1. Ba1 Pb2 Te3 [P3̄m1], under biaxial strain of -0.5% in the (0001) plane: DD-r²SCANH onset of strong absorption (10 per μm) 2.397 eV, reflectance at 589 nm 38.91 %, refractive index at 589 nm 4.315, extinction coefficient at 589 nm 0.073, refractive index at 193 nm 0.912, extinction coefficient at 193 nm 1.218
2. C₇H₆FN₃O₄S₂ [P1], (001)-plane biaxial strain: +2.4%, cell clamped out of plane: r²SCAN+D3(BJ) (remark: doubtful) hole mass (harmonic mean over directions) 4.940 m_e
3. C2 Nb4 P1 Si1 [P6̄m2]: v2-sregTM density of states within about 0.2 eV of the Fermi level 0.328 states/eV per atom
4. S2 Se2 Sn1 Zr1 [P4̄]: PBEsol volume 29.0 Å³ per atom
5. cubic rubidium trifluorocadmate [Pm3̄m]: r²SCAN+rVV10 volume 17.1 Å³ per atom
6. Cr1 Ni2 O6 Ta1 [R3]: HSE06 net magnetic moment 0.30 μB per atom
7. ScAgSe2 [P-3m1], +2.25% biaxial strain in the (10-10) plane, other dimensions held: mBEEF (remark: doubtful) mean electron effective mass 0.82 electron masses
8. As3 Ga4 Sb1 [P6₃mc]: GFN1-xTB (tight binding) volume 25.3 Å³ per atom
9. Al1 Hf1 N1 [P4/nmm]: PBEsol formation energy -1.08 eV per atom
10. Al4 In1 N1 Sb4 [R3m]: PET-OMat-S (machine-learned potential) lowest optical phonon at the zone centre (negative if imaginary) -173.7 cm⁻¹
11. kyanite (Al₂SiO₅), under biaxial strain of -1% in the (001) plane: r2SCAN lattice constant a 5.512 Å, lattice constant b 7.051 Å, lattice constant c 7.886 Å, density 3.724 g/cm³, mean distance to the nearest neighbour 1.716 Å [experiment: Al2SiO5 (P-1): a = 7.12, b = 7.848, c = 5.574 Å (single crystal, single-crystal X-ray diffraction, on the paper's own axes); unstrained Al2SiO5 (kyanite, P-1): density 3.6 g/cm³]
12. Fe5 Ni6 Pt1 [Immm]: TM (remark: doubtful: it includes the strain energy of another functional's geometry) formation energy -0.09 eV per atom
13. Bi2 O1 S2 [P4/nmm], pressurized to 4 GPa: DD-r²SCANH calculated band gap 1.18 eV [experiment: Bi2 O1 S2 (tetragonal layered, CeOBiS2 type, P4/nmm) at ambient pressure: band gap 0.99 eV (powder, diffuse reflectance)]
14. BaSnScNbO6 [R3m]: SevenNet-0 (machine-learned potential) lowest optical phonon at the zone centre (negative if imaginary) 38.55 cm⁻¹
15. Co1 Pd1 [Pmma], (001)-plane biaxial strain: +3%, cell clamped out of plane: PBEsol+SOC density of states within about 0.2 eV of the Fermi level 1.223 states/eV per atom, largest spin moment on one atom 1.956 μB, largest orbital moment on one atom, in size 0.101 μB [experiment: unstrained Co0.5Pd0.5 (alloy, Fm-3m): ordered moment 1.97 μB (for Co, magnetic diffuse neutron scattering)]
16. Hf2PtS4Te2 [P3m1]: rev-vdW-DF2 calculated band gap 0.00 eV
17. Nb4Mn3Fe [Pmmm], -0.8% biaxial strain in the (010) plane: PBEsol density of states within about 0.2 eV of the Fermi level 0.636 states/eV per atom, spin polarisation near the Fermi level 42.82 %, largest spin moment on one atom 0.812 μB, energy relative to the unstrained cell 2.012 meV/atom, mean in-plane stress, positive in tension -2.757 GPa
18. Hf3SSe2Te3 [P3m1], +0.8% biaxial strain in the (0001) plane: rev-vdW-DF2 density of states within about 0.2 eV of the Fermi level 0.225 states/eV per atom, energy relative to the unstrained cell 1.021 meV/atom, mean in-plane stress, positive in tension 0.793 GPa
19. Cd2 Mg1 Se5 Sn2 [R3m], R3m configuration, 30% heteroatomic pairs: PET-OMAD-S (machine-learned potential) formation energy -0.60 eV per atom
20. At2 Cl1 La1 [R3m]: HSE06+BSE (remark: doubtful) binding energy of the lowest direct exciton 0.516 eV, energy of the lowest bright exciton 2.426 eV
21. C₄H₁₁NO₂ [P2₁/c], pressurized to 1.5 GPa: LDA mean electron effective mass 1.17 electron masses
22. Cu9 Ni1 Pt2 [Cmmm], (001)-plane biaxial strain: +4.5%, cell clamped out of plane: PBEsol density of states within about 0.4 eV of the Fermi level 0.659 states/eV per atom, energy relative to the unstrained cell 53.21 meV/atom, mean in-plane stress, positive in tension 14.17 GPa
23. Sn3C2 [I-4m2]: SevenNet-0 (machine-learned potential) formation energy 0.99 eV per atom
24. In3 Mn2 Ni1 [P4/mmm]: LAK net magnetic moment 1.14 μB per atom
25. Ag1 In3 Ni8 [R3m]: PET-OMat-S (machine-learned potential) formation energy -0.01 eV per atom
26. full-Heusler CrCo₂Ge, under biaxial strain of -1.5% in the (110) plane: PBEsol (remark: doubtful) energy relative to the unstrained cell 7.255 meV/atom
27. Al2 Mn3 Sn1 [Cmmm]: HSE06 calculated band gap 0.00 eV
28. Ag5 Zn4 [I4/mmm]: r2SCAN density of states within about 0.2 eV of the Fermi level 0.250 states/eV per atom
29. InSbSeTe2 [R3m]: r²SCAN+D3(BJ) energy relative to the R-3m order with 33% unlike pairs -4.840 meV/atom
30. L12 Fe₃Ga [Pm3̄m], uniaxially strained by -2.25% along [111]: PBEsol net magnetic moment 1.70 μB per atom
31. BaSr2GaO4F [I4/mcm]: SevenNet-l3i5+D3(BJ) (machine-learned potential) lowest optical phonon at the zone centre (negative if imaginary) 78.49 cm⁻¹
32. Ba1 Ca2 O8 Si2 Zn1 [P3̄m1]: PBEsol volume 12.4 Å³ per atom